RaSrSTe (space group P21/m) (Pm order with 50% unlike pairs) was studied in DFT-PBEsol, where its volume equals 35.2 Å³ per atom.
Within SevenNet-l3i5+D3(BJ) (machine-learned potential), CdHgZn2S4 (space group Pm) (on the lattice of CdHgZn2Se4) is found to have a shear modulus (Hill average) of 20.31 GPa, a Young's modulus (Hill average) of 49.95 GPa, a Poisson's ratio (Hill average) of 0.230, a longitudinal speed of sound in a polycrystal of 3.542 km/s, a transverse speed of sound in a polycrystal of 2.098 km/s and an elastic Debye temperature of 234.3 K.
Ni₇Ag₂ (space group #189) was studied in hybrid DFT (HSE06) (remark: doubtful: the cell isn't fully relaxed), where its density of states within about 0.2 eV of the Fermi level equals 0.327 states/eV per atom, its spin polarisation near the Fermi level equals -29.82 % and its largest spin moment on one atom equals 1.022 μB.
Within EAM (force field), FePt₂Ag (space group #123) is found to have a volume of 14.2 Å³ per atom.
Within Stillinger-Weber (force field), ordered CdS₀.₈Te₀.₂ (space group #82) is found to have a shear modulus (Hill average) of 35.43 GPa, a Young's modulus (Hill average) of 88.01 GPa, an elastic constant C11 of 99.92 GPa, an elastic constant C12 of 33.28 GPa, an elastic constant C13 of 37.29 GPa and an elastic constant C33 of 96.33 GPa.
Zr₃Mn₂Pd (space group #123) was studied in DFT-PBEsol (remark: doubtful: the average over energy may be far from the value at the Fermi level itself, and can even change the other way), where its density of states within about 0.2 eV of the Fermi level equals 0.573 states/eV per atom.
Within DFT (r2SCAN), TiTaRu₃Al₃ (space group #25) is found to have a volume of 14.8 Å³ per atom.
C7H5NO5 (space group P-1) (-0.75% biaxial strain in the (001) plane) was studied in N12, where its mean electron effective mass equals 3.96 electron masses.
InYSe₂ (space group #15) was studied in DFT-PBEsol (remark: doubtful: it relaxed to a cell whose proportions differ from the given one's by over 8%), where its volume equals 24.5 Å³ per atom.
Within rigid-ion Morse (force field), BaCu2O2 (space group I41/amd) (remark: doubtful: it relaxed to a cell whose proportions differ from the given one's by over 8%) is found to have a volume of 16.1 Å³ per atom. When BaCu2O2 (I41/amd) is measured, the volume is 16.48 Å³/atom (diffraction).
Eu3SnZnTe5 (space group R3m) was studied in DFT-PBEsol, where its lattice constant a equals 4.399 Å, its lattice constant c equals 54.51 Å, its density equals 6.969 g/cm³, its mean distance to the nearest neighbour equals 3.097 Å, its shortest distance from Zn to its first shell of neighbours equals 2.940 Å and its longest distance from Zn to its first shell of neighbours equals 2.947 Å.
Ca₃GeO₅ (space group #140) was studied in rigid-ion Morse (force field), where its bulk modulus equals 85 GPa.
Within OFR2, Sn₂TiSe₅Te (space group #156) is found to have a density of states within about 0.2 eV of the Fermi level of 0.232 states/eV per atom.
Within HSE06+D3, NaTaI₆ (space group #12) (-2% equibiaxial strain in (010)) is found to have a longest distance from Na to its first shell of neighbours of 3.265 Å and a strain normal to the (010) plane of 0.837 %.
Within HISS, Hf₄CoNi₃Si₄ (space group #25) is found to have a calculated band gap of 0.00 eV.
Within DFT-PBEsol, Nb2NiSb (space group P21/m) (on the lattice of Nb2NiAs) is found to have a bulk modulus of 289 GPa.
Fe₄PtNi₃ (space group #12) was studied in EAM (force field) (remark: without LO-TO splitting), where its highest zone-center phonon frequency equals 290 cm⁻¹.
RhNi7 (space group Fm-3m) (-2.4% biaxial strain in the (001) plane) was studied in DFT (r2SCAN), where its density of states within about 0.2 eV of the Fermi level equals 1.192 states/eV per atom, its spin polarisation near the Fermi level equals -74.13 %, its largest spin moment on one atom equals 0.875 μB, its orbital moment of the most magnetic element equals 0.051 μB, its energy relative to the unstrained cell equals 12.99 meV/atom and its mean in-plane stress, positive in tension equals -8.335 GPa.
Within SCAN, CsCl-type PbSe (external pressure of 2 GPa) (remark: doubtful) is found to have a density of states within about 0.2 eV of the Fermi level of 0.382 states/eV per atom.
Within DFT-PBEsol, K₂LiSb (space group #63) is found to have a lowest optical phonon at the zone centre (negative if imaginary) of 59.93 cm⁻¹.
NiAs-type SnAu was studied in HSE12, where its volume equals 22.8 Å³ per atom. Measurements on it find a volume of 22.35 Å³/atom (diffraction).
Nb₆V₅Ni (space group #71) was studied in SevenNet-0 (machine-learned potential), where its shear modulus (Hill average) equals 33.80 GPa, its Young's modulus (Hill average) equals 95.79 GPa, its Poisson's ratio (Hill average) equals 0.417, its longitudinal speed of sound in a polycrystal equals 5.543 km/s, its transverse speed of sound in a polycrystal equals 2.093 km/s and its elastic Debye temperature equals 282.9 K.
Cu₃Li (space group #221) was studied in DFT-PBEsol, where its calculated band gap equals 0.00 eV.
Within DFT (LDA), CO₂-V is found to have a volume of 7.4 Å³ per atom. In the lab, CO2 (Pa-3) shows a volume of 14.82 Å³/atom (150 K, diffraction).
Within DFT-PBEsol, ordered BeHg₀.₅Zn₀.₅Se₀.₅Te₁.₅ (space group #25) is found to have an elastic Debye temperature of 237.5 K.
Within DFT (LDA), RuIr₇ (space group #225) is found to have a calculated band gap of 0.00 eV.
CuAg₃C₄N₄S₄ (space group #1) was studied in sX-LDA, where its calculated band gap equals 3.47 eV.
Within PET-OMAD-S (machine-learned potential), ordered Cs₁.₅K₁.₅Bi (space group #156) is found to have a volume of 49.3 Å³ per atom.
Within DFT-PBEsol, BaAg₂SnSe₃Te (space group #1) (-2% equibiaxial strain in (001)) is found to have an energy relative to the unstrained cell of 3.441 meV/atom and a mean in-plane stress, positive in tension of -0.948 GPa.
Within PET-OMAD-S (machine-learned potential), CaAu₂Al (space group #194) is found to have a lowest optical phonon at the zone centre (negative if imaginary) of 53.34 cm⁻¹.
Mg₂Sc₂Pd₃Pt₉ (space group #8) (Cm configuration, 33% heteroatomic pairs) was studied in hybrid DFT (HSE06) (remark: doubtful: it includes the strain energy of another functional's geometry), where its energy relative to the I4/mmm order equals 0.647 meV/atom.
BaSrCaRuO6 (space group F-43m) was studied in OFR2 (remark: not the ground state), where its calculated band gap equals 0.00 eV.